Bi2In3S7 in Cmc21, at 300 K / r2SCAN+rVV10 (remark: metallic, and in good metals electrons carry most of the heat; the lattice part leaves out scattering by electrons, so may be too high) / lattice thermal conductivity: 0.79 W/m·K / κ_L (isotopically pure): 0.79 W/m·K / lattice thermal conductivity including grain-boundary scattering (100 nm grains): 0.70 W/m·K / lattice thermal diffusivity: 0.50 mm²/s / ρc_v: 1.60 MJ/(m³ K) / anharmonic linewidth/frequency (heat-capacity-weighted, %): 6.8
VOCl in Pmmn, at T = 600 K / r2SCAN+U+rVV10 / lattice thermal conductivity: 6.8 W/m·K / κ_L (isotopically pure): 6.8 W/m·K / lattice thermal conductivity including grain-boundary scattering (100 nm grains): 4.8 W/m·K / lattice thermal diffusivity: 2.8 mm²/s / ρc_v: 2.39 MJ/(m³ K) / anharmonic linewidth/frequency (heat-capacity-weighted, %): 3.8
Gd3Au3Bi4 in I-43d, at 300 K / r2SCAN+rVV10 / lattice thermal conductivity: 1.3 W/m·K / κ_L (isotopically pure): 1.3 W/m·K / lattice thermal conductivity including grain-boundary scattering (100 nm grains): 0.87 W/m·K / lattice thermal diffusivity: 0.84 mm²/s / ρc_v: 1.58 MJ/(m³ K) / anharmonic linewidth/frequency (heat-capacity-weighted, %): 1.6
Ce3CuSiS7 in P63, at T = 300 K / DFT (r2SCAN) / lattice thermal conductivity (κ_l) along [100]: 2.1 W/m·K / lattice thermal conductivity along [010]: 2.1 W/m·K / κ_L,c: 2.9 W/m·K
cerium manganese gallium sulfide Ce3MnGaS7 in P63, at T = 300 K / DFT (r2SCAN) / lattice thermal conductivity (κ_l) along [100]: 1.5 W/m·K / lattice thermal conductivity along [010]: 1.5 W/m·K / κ_L,c: 2.3 W/m·K
ScAlCO in P63mc, at 300 K / DFT (r2SCAN) / lattice thermal conductivity (κ_l) along [100]: 28 W/m·K / lattice thermal conductivity along [010]: 28 W/m·K / κ_L,c: 24 W/m·K
strontium beryllium oxide SrBe3O4 in P-62c, at T = 300 K / DFT (r2SCAN) / lattice thermal conductivity: 9.3 W/m·K / κ_L (isotopically pure): 9.3 W/m·K / lattice thermal conductivity including grain-boundary scattering (100 nm grains): 7.6 W/m·K / lattice thermal diffusivity: 3.8 mm²/s / ρc_v: 2.48 MJ/(m³ K) / anharmonic linewidth/frequency (heat-capacity-weighted, %): 1.8
double perovskite Sr2CaTeO6, at T = 300 K / DFT (r2SCAN) / lattice thermal conductivity: 2.7 W/m·K / κ_L (isotopically pure): 2.7 W/m·K / lattice thermal conductivity including grain-boundary scattering (100 nm grains): 2.0 W/m·K / lattice thermal diffusivity: 1.1 mm²/s / ρc_v: 2.35 MJ/(m³ K) / anharmonic linewidth/frequency (heat-capacity-weighted, %): 2.5
alpha-Sm2S3, at T = 300 K / DFT (r2SCAN) / lattice thermal conductivity: 2.7 W/m·K / κ_L (isotopically pure): 2.7 W/m·K / lattice thermal conductivity including grain-boundary scattering (100 nm grains): 2.0 W/m·K / lattice thermal diffusivity: 1.6 mm²/s / ρc_v: 1.68 MJ/(m³ K) / anharmonic linewidth/frequency (heat-capacity-weighted, %): 2.1
cesium chromium sulfide CsCr5S8 in C2/m, at T = 300 K / DFT (r2SCAN) / lattice thermal conductivity: 7.2 W/m·K / κ_L (isotopically pure): 7.3 W/m·K / lattice thermal conductivity including grain-boundary scattering (100 nm grains): 5.0 W/m·K / lattice thermal diffusivity: 3.8 mm²/s / ρc_v: 1.91 MJ/(m³ K) / anharmonic linewidth/frequency (heat-capacity-weighted, %): 0.74
magnesium vanadium oxide MgV4O10 in Amm2, at T = 300 K / r2SCAN+U / lattice thermal conductivity (κ_l) along [100]: 2.9 W/m·K / lattice thermal conductivity along [010]: 4.0 W/m·K / κ_L,c: 1.9 W/m·K
intermetallic Ti5Sn3 in P63/mcm, at T = 600 K / DFT (r2SCAN) (remark: metallic, and in good metals electrons carry most of the heat; the lattice part leaves out scattering by electrons, so may be too high) / lattice thermal conductivity (κ_l) along [100]: 2.3 W/m·K / lattice thermal conductivity along [010]: 2.3 W/m·K / κ_L,c: 4.3 W/m·K
La2H4S in R-3m, at T = 600 K / DFT (r2SCAN) / lattice thermal conductivity: 6.2 W/m·K / κ_L (isotopically pure): 6.2 W/m·K / lattice thermal conductivity including grain-boundary scattering (100 nm grains): 4.7 W/m·K / lattice thermal diffusivity: 2.7 mm²/s / ρc_v: 2.31 MJ/(m³ K) / anharmonic linewidth/frequency (heat-capacity-weighted, %): 4.2
ordered Ga0.5Al0.5Sb in I-42d, at T = 600 K / r2SCAN+rVV10 / lattice thermal conductivity: 17 W/m·K / κ_L (isotopically pure): 18 W/m·K / lattice thermal conductivity including grain-boundary scattering (100 nm grains): 5.1 W/m·K / lattice thermal diffusivity: 12 mm²/s / ρc_v: 1.41 MJ/(m³ K) / anharmonic linewidth/frequency (heat-capacity-weighted, %): 1.2
Gd2O2Te in I4/mmm, at T = 300 K / DFT (r2SCAN) / lattice thermal conductivity (κ_l) along [100]: 6.7 W/m·K / lattice thermal conductivity along [010]: 6.7 W/m·K / κ_L,c: 2.0 W/m·K
barium cobalt scandium oxide Ba3CoScO6 in R-3c, at T = 300 K / r2SCAN+U / lattice thermal conductivity: 7.5 W/m·K / κ_L (isotopically pure): 7.5 W/m·K / lattice thermal conductivity including grain-boundary scattering (100 nm grains): 5.2 W/m·K / lattice thermal diffusivity: 3.3 mm²/s / ρc_v: 2.30 MJ/(m³ K) / anharmonic linewidth/frequency (heat-capacity-weighted, %): 1.6
TaNiGa in F-43m, at 600 K / DFT (r2SCAN) / lattice thermal conductivity: 13 W/m·K / κ_L (isotopically pure): 13 W/m·K / lattice thermal conductivity including grain-boundary scattering (100 nm grains): 6.6 W/m·K / lattice thermal diffusivity: 4.9 mm²/s / ρc_v: 2.63 MJ/(m³ K) / anharmonic linewidth/frequency (heat-capacity-weighted, %): 1.1
lanthanum molybdenum oxide La2MoO6 in I41/acd, at T = 300 K / DFT (r2SCAN) / lattice thermal conductivity (κ_l) along [100]: 3.5 W/m·K / lattice thermal conductivity along [010]: 3.5 W/m·K / κ_L,c: 2.4 W/m·K
Sr2NCl in R-3m, at T = 300 K / DFT (r2SCAN) / lattice thermal conductivity (κ_l) along [100]: 5.1 W/m·K / lattice thermal conductivity along [010]: 5.1 W/m·K / κ_L,c: 2.4 W/m·K
ZnGeO3 in Pnma, at 600 K / DFT (r2SCAN) / lattice thermal conductivity: 3.6 W/m·K / κ_L (isotopically pure): 3.6 W/m·K / lattice thermal conductivity including grain-boundary scattering (100 nm grains): 3.1 W/m·K / lattice thermal diffusivity: 0.87 mm²/s / ρc_v: 4.12 MJ/(m³ K) / anharmonic linewidth/frequency (heat-capacity-weighted, %): 5.7
NiSeO3 in Pnma, at T = 300 K / r2SCAN+U / lattice thermal conductivity (κ_l) along [100]: 6.7 W/m·K / lattice thermal conductivity along [010]: 7.1 W/m·K / κ_L,c: 7.0 W/m·K
copper scandium selenide CuScSe2 in C2/m, at T = 300 K / DFT (r2SCAN) / lattice thermal conductivity (κ_l) along [100]: 2.8 W/m·K / lattice thermal conductivity along [010]: 3.9 W/m·K / κ_L,c: 2.8 W/m·K
silver nickel palladium oxide Ag2NiPdO4 in P2/m, at T = 300 K / r2SCAN+U / lattice thermal conductivity: 23 W/m·K / κ_L (isotopically pure): 24 W/m·K / lattice thermal conductivity including grain-boundary scattering (100 nm grains): 13 W/m·K / lattice thermal diffusivity: 8.7 mm²/s / ρc_v: 2.63 MJ/(m³ K) / anharmonic linewidth/frequency (heat-capacity-weighted, %): 0.88
rubidium scandium hafnium selenide Rb3Sc3HfSe8 in R-3m, at T = 600 K / r2SCAN+rVV10 / lattice thermal conductivity: 1.0 W/m·K / κ_L (isotopically pure): 1.0 W/m·K / lattice thermal conductivity including grain-boundary scattering (100 nm grains): 0.85 W/m·K / lattice thermal diffusivity: 0.69 mm²/s / ρc_v: 1.45 MJ/(m³ K) / anharmonic linewidth/frequency (heat-capacity-weighted, %): 4.4
tetragonal LiLuF4, at T = 600 K / DFT (r2SCAN) / lattice thermal conductivity: 2.7 W/m·K / κ_L (isotopically pure): 2.7 W/m·K / lattice thermal conductivity including grain-boundary scattering (100 nm grains): 2.2 W/m·K / lattice thermal diffusivity: 0.79 mm²/s / ρc_v: 3.45 MJ/(m³ K) / anharmonic linewidth/frequency (heat-capacity-weighted, %): 5.5
potassium lithium telluride KLiTe in P4/nmm, at T = 300 K / r2SCAN+rVV10 / lattice thermal conductivity (κ_l) along [100]: 3.4 W/m·K / lattice thermal conductivity along [010]: 3.4 W/m·K / κ_L,c: 1.7 W/m·K
YPO4 in P21/c, at T = 300 K / DFT (r2SCAN) / lattice thermal conductivity (κ_l) along [100]: 3.9 W/m·K / lattice thermal conductivity along [010]: 3.8 W/m·K / κ_L,c: 3.7 W/m·K [lab value: YPO4 (I41/amd): thermal conductivity 12.02 W/(m K) (polycrystal, 98% dense, 293 K, from thermal diffusivity and specific heat)]
Ti2FeNiSb2 in R3m, at 300 K / DFT (r2SCAN) / lattice thermal conductivity (κ_l) along [100]: 17 W/m·K / lattice thermal conductivity along [010]: 17 W/m·K / κ_L,c: 17 W/m·K
CsAs3O8 in C2/c, at T = 300 K / DFT (r2SCAN) / lattice thermal conductivity: 2.8 W/m·K / κ_L (isotopically pure): 2.8 W/m·K / lattice thermal conductivity including grain-boundary scattering (100 nm grains): 2.3 W/m·K / lattice thermal diffusivity: 1.4 mm²/s / ρc_v: 1.98 MJ/(m³ K) / anharmonic linewidth/frequency (heat-capacity-weighted, %): 1.8
cesium erbium sulfide CsErS2 in R-3m, at T = 600 K / r2SCAN+rVV10 / lattice thermal conductivity (κ_l) along [100]: 2.1 W/m·K / lattice thermal conductivity along [010]: 2.1 W/m·K / κ_L,c: 1.4 W/m·K
strontium tungsten oxide Sr3WO6 in R-3, at T = 600 K / DFT (r2SCAN) / lattice thermal conductivity: 2.8 W/m·K / κ_L (isotopically pure): 2.8 W/m·K / lattice thermal conductivity including grain-boundary scattering (100 nm grains): 2.1 W/m·K / lattice thermal diffusivity: 1.1 mm²/s / ρc_v: 2.44 MJ/(m³ K) / anharmonic linewidth/frequency (heat-capacity-weighted, %): 5.2
GeRuTe in P21/c, at T = 600 K / DFT (r2SCAN) / lattice thermal conductivity: 6.7 W/m·K / κ_L (isotopically pure): 7.0 W/m·K / lattice thermal conductivity including grain-boundary scattering (100 nm grains): 4.8 W/m·K / lattice thermal diffusivity: 3.2 mm²/s / ρc_v: 2.10 MJ/(m³ K) / anharmonic linewidth/frequency (heat-capacity-weighted, %): 0.91